Compound, Space group, System, Theory, Remark, Ionization potential [eV], experimental value
δ-GaSe, P63mc, "sheet, 1 layer", r2SCAN+D3(BJ), -, 6.14, GaSe (P-6m2): ionisation energy 5.4 eV (ultraviolet photoemission in ultrahigh vacuum)
S1 Se1 Sn2, Pmn2_1, "(1 0 0) surface plane, 4.1 Å thick", vdW-DF, -, 4.95, -
Al2 As1 Ga2 P3, Cm, "(0 1 0) surface plane, 9.8 Å thick", RPBE, -, 5.47, -
GaSb, -, "(110) film, about 13 Å thick, with As for the outermost Sb", rSCAN, -, 4.88, -
TiGe2O6, C2, "(001) surface, 17.6 Å film", revTPSS, -, 8.17, -
NaSb, P21/c, "(001) surface, 11.2 Å film", HSE06@PBE, -, 3.83, -
Br3 I5 Mg4, -, isolated sheet, DFT (LDA), -, 6.51, -
indium gallium aluminum antimonide (In2Ga2AlSb5), R3m, "(11-20) surface plane, 6.8 Å thick", revTPSS, -, 4.71, -
KAgTe, P4/nmm, "(100) surface, 11.8 Å film", DFT-PBEsol, -, 3.58, -
Se1 Sn2 Te1, P2_1/m, "isolated sheet, 1L", HSE06@PBE, -, 4.45, -
hafnium disulfide (HfS2), I-42d, "(1 1 0) surface plane, 5.8 Å thick", DFT-PBEsol, "doubtful: the cells may differ in a second way, such as a distortion that only some of them made, so their differences needn't come from the stated change", 6.57, -
Ge3 Pb5 Se8, -, isolated sheet, HSE06@PBE, doubtful, 4.52, -
Pb3 Se2 Te1, I4/mmm, "(1 1 0) surface plane, 12.5 Å thick", DFT-PBE, -, 4.35, -
Al2 Cl3 Ga2 P3, C2, "(1 0 0) surface plane, 20.5 Å thick", HSE06@PBE, -, 6.03, -
CaCuP, P63/mmc, "(11-20) surface, 6.0 Å film", optB88-vdW, -, 4.03, -
indium gallium aluminum arsenide (InGaAlAs3), P3m1, "(11-20) surface plane, 6.2 Å thick", DFT-PBE, -, 5.03, -